Calculated properties

When CdHgZn4Te6 in P3m1 is calculated with PBE0@PBE, the theoretical width of the largest electronic gap close to EF is 1.657 eV and the theoretical occupied-unoccupied gap is 1.657 eV.

We ran PBEsol+D3(BJ) on a Pb dopant on an Al site (site 2 of 3) in ordered Ga0.5Al1.5O3 in R3 (substitution level 1/12) and found that its theoretical width of the largest electronic gap close to EF is 2.163 eV and its theoretical occupied-unoccupied gap is 0.000 eV. As measured, Ga0.5Al1.5O3 (alloy, R-3c) has a band gap of 7.88 eV (film, XPS energy-loss onset).

We ran LDA on neutral In on the Al site in ordered In0.5Al0.5Sb in P-4m2 (supercell size: 32 atoms) and found that its theoretical width of the largest electronic gap close to EF is 0.521 eV and its theoretical occupied-unoccupied gap is 0.521 eV.

We ran r2SCAN on LaAlO3 in Imma and found that its theoretical width of the largest electronic gap close to EF is 4.235 eV and its theoretical occupied-unoccupied gap is 4.235 eV. When LaAlO3 (perovskite) is measured, the band gap is 5.6 eV (d-state bandgap).

We ran r2SCAN on a F dopant on an O site in a sheet of Tl2O (substitution level 1/12) and found that its theoretical width of the largest electronic gap close to EF is 1.049 eV and its theoretical occupied-unoccupied gap is 0.000 eV.

We ran RPBE on a neutral O vacancy (site 2 of 5) in In2GeSiO7 in Cm (33-atom cell) and found that its theoretical width of the largest electronic gap close to EF is 2.297 eV and its theoretical occupied-unoccupied gap is 2.297 eV.

When a neutral O monovacancy (next to 2 Al and 1 Si) in Ga2Al2SiO8 in C2/m (supercell size: 26 atoms) is calculated with HSE06@PBE, the theoretical width of the largest electronic gap close to EF is 2.690 eV and the theoretical occupied-unoccupied gap is 2.690 eV.

We ran PBEsol on 4H-ZnS in P63mc and found that its theoretical width of the largest electronic gap close to EF is 2.123 eV and its theoretical occupied-unoccupied gap is 2.123 eV. In the lab, it shows a band gap of 3.85 eV (4H).

When a neutral Se monovacancy in Cd3SeTe2 in I-4m2 (supercell size: 30 atoms) is calculated with PBEsol, the theoretical width of the largest electronic gap close to EF is 0.964 eV and the theoretical occupied-unoccupied gap is 0.964 eV.

We ran AM05 on a neutral C monovacancy (site 2 of 3) in Pb2Si3C5 in C2 (supercell size: 30 atoms) and found that its theoretical width of the largest electronic gap close to EF is 0.782 eV and its theoretical occupied-unoccupied gap is 0.131 eV.

We ran PBEsol on AlSc2N3 in Immm and found that its theoretical width of the largest electronic gap close to EF is 0.443 eV and its theoretical occupied-unoccupied gap is 0.443 eV.

We ran PBEsol+D3(BJ) on GeSi3O8 in P2/m and found that its theoretical width of the largest electronic gap close to EF is 3.490 eV and its theoretical occupied-unoccupied gap is 3.490 eV.

We ran PBE on GeHf3O8 in C2 and found that its theoretical width of the largest electronic gap close to EF is 4.454 eV and its theoretical occupied-unoccupied gap is 4.454 eV.

When a neutral N monovacancy (site 8 of 8) in Sn3GeSi2N8 in Pm (supercell size: 28 atoms) is calculated with PBEsol, the theoretical width of the largest electronic gap close to EF is 0.676 eV and the theoretical occupied-unoccupied gap is 0.000 eV.

When a neutral Te-on-Se antisite in PbCdSeTe in R3m (under -0.5% of biaxial strain in the (0001) plane, 28-atom cell) is calculated with PBE0@PBE, the theoretical width of the largest electronic gap close to EF is 0.898 eV and the theoretical occupied-unoccupied gap is 0.898 eV.

When ordered Ge1.5Si1.5N4 in Pm is calculated with PBE, the theoretical width of the largest electronic gap close to EF is 3.369 eV and the theoretical occupied-unoccupied gap is 3.369 eV.